First-principles data

- rhombohedral YLaO2 (space group R-3m): LDA volume 20.0 Å³ per atom
- gallium antimonide-I: vdW-DF-C09 volume 29.3 Å³ per atom
- 3C-silicon carbide, ε_biax = +1.5% in the (110) plane: AM05 volume 10.6 Å³ per atom [experimental value: unstrained SiC (F-43m): volume 10.35 Å³/atom (diffraction)]
- alpha-SnS (space group Pnma), -0.75% uniaxial strain along [010]: SCAN+rVV10 volume 24.5 Å³ per atom [experimental value: unstrained SnS (Pnma): volume 24.54 Å³/atom (diffraction)]
- hexagonal CoSiN2 (space group P6_3/mmc): MACE-MPA-0 (machine-learned potential) volume 9.7 Å³ per atom
- monoclinic Sn2PbMgTe4 (space group P2/m), ε_biax = +3% in the (001) plane: SCAN volume 32.2 Å³ per atom
- hexagonal V2CPb (space group P6_3/mmc): PBEsol volume 13.9 Å³ per atom
- trigonal PtZrHfS6 (space group P3m1): LDA volume 19.8 Å³ per atom